Calculated properties

Within GFN1-xTB (tight binding), Co3NiSi4 [R3] (under uniaxial strain of +3% in the [1-100] direction) is found to have a V/N of 11.8 Å³ per atom.
Within optB88-vdW, WMoSe2Te2 [P3m1] (P = 3 GPa) is found to have a V/N of 22.7 Å³ per atom.
Li2AgIn [F-43m] was studied in PET-OMat-S (machine-learned potential), where its V/N equals 17.9 Å³ per atom. As measured, it has a volume of 17.74 Å³/atom (diffraction).
FeCoC2O6 [R-3] (biaxial ε_∥ = -1.6%, (0001) plane) was studied in DFT (LDA), where its length of lattice vector a equals 4.525 angstrom, its unit cell dimension c equals 14.66 angstrom, its density equals 4.500 g/cc, its ⟨d_NN⟩ equals 1.437 angstrom, its shortest center-to-vertex distance in the O coordination polyhedron equals 1.287 angstrom and its longest O bond length in the first coordination shell equals 1.287 angstrom.
Within DFT (PBE), NiAg [P-6m2] (remark: without LO-TO splitting) is found to have a highest-frequency Γ mode without LO–TO splitting of 221 1/cm.
Within DFT (PBEsol), β-PdH (biaxial ε_∥ = -0.8%, (001) plane) is found to have a calculated band gap E_g of 0.00 eV. Experimentally, unstrained PdH (Fm-3m) has a band gap of 0 eV (a metal, no gap).
Within DFT (PBE), Cu2FeSnSe4 [Fmm2] (biaxial ε_∥ = -2.4%, (100) plane) is found to have an electronic density of states near the Fermi level (within about 0.4 eV) of 0.413 states/eV per atom, a max. atomic spin moment m_s of 3.077 μB, an elastic strain energy of 8.340 meV/atom and a mean in-plane stress σ_∥ (positive = tensile) of -2.353 GPa.
Within DFT (PBE), a sheet of CrAsS4 (in-plane strain: +2.25%, biaxial) (remark: not the ground state) is found to have an E_vac − E_CBM of 5.38 eV.
Ga4AlAsSb4 [Cm] was studied in DFT (LDA), where its calculated minimum direct band gap equals 0.246 eV.
MoSnSe4 [P-6m2] (at the lattice parameters of MoReSe4) was studied in vdW-DF-cx, where its electronic density of states near the Fermi level (within about 0.2 eV) equals 0.360 states/eV per atom.
Within DFT (PBE), FeCo9 [Amm2] (P = 6 GPa) is found to have an electronic density of states near the Fermi level (within about 0.2 eV) of 0.910 states/eV per atom, a spin polarization near E_F of -62.45 % and a max. atomic spin moment m_s of 2.449 μB.
Within PET-OMat-S (machine-learned potential), Si7Ge3Sn4 [Imm2] (under uniaxial strain of +1% in the [010] direction) is found to have a V/N of 25.3 Å³ per atom.
B2 RuZr [Pm-3m] was studied in SCAN, where its V/N equals 17.2 Å³ per atom. Measurements on it find a volume of 17.16 Å³/atom (diffraction).
CsRbPtCl3Br3 [R3m] was studied in DFT (PBE), where its elastic tensor component C33 equals 16.31 GPa and its elastic tensor component C44 equals 4.47 GPa.
TlBiS2 [R-3m] (P = 1 GPa) was studied in PET-OMAD-S (machine-learned potential), where its V/N equals 25.5 Å³ per atom. Measurements on TlBiS2 (R-3m) at ambient pressure find a volume of 26.59 Å³/atom (295 K, diffraction).
Within DFT (PBEsol), Ba2Bi2O2Se3 [C2/m] (under uniaxial strain of -0.75% in the [010] direction) is found to have a calculated minimum direct band gap of 1.368 eV.
Within LAK, ordered Ge0.5Sn0.5O [Cmc21] (at the lattice parameters of CdSnO2) is found to have a calculated band gap E_g of 1.70 eV.
Within MACE-MPA-0 (machine-learned potential), Mn3AgZn2 [Cmmm] is found to have a Hill shear modulus of 47.31 GPa, a Young's modulus (Voigt–Reuss–Hill average) of 121.9 GPa, a Voigt-Reuss-Hill Poisson ratio ν_VRH of 0.289, a longitudinal wave speed c_L in a polycrystal of 4.587 km s⁻¹, a v_t (polycrystal) of 2.500 km s⁻¹ and a Debye temperature from elastic constants of 338.5 K.
Within DFT (PBE), a sheet of GeBiSbSe4 is found to have a calculated band gap E_g of 0.79 eV.
CaIn2Si2 [P4mm] (biaxial ε_∥ = +1%, (001) plane) was studied in AM05, where its calculated band gap E_g equals 0.00 eV.
Within PET-MAD-S 1.6 (machine-learned potential), Sn3Ge3N8 [R3] is found to have a bulk modulus K of 149 GPa.
Within DFT (r2SCAN), PtCu5 [P-3m1] (remark: doubtful: it includes the strain energy of another functional's geometry) is found to have a ΔE_f of -0.03 eV/atom.
Co2PCl [R3m] was studied in rev-vdW-DF2, where its length of lattice vector a equals 3.422 angstrom, its unit cell dimension c equals 19.54 angstrom, its density equals 4.633 g/cc, its ⟨d_NN⟩ equals 2.202 angstrom, its shortest center-to-vertex distance in the Cl coordination polyhedron equals 2.338 angstrom and its longest Cl bond length in the first coordination shell equals 2.338 angstrom.
SrFe2F8 [I422] was studied in PBE+U, where its V/N equals 14.9 Å³ per atom.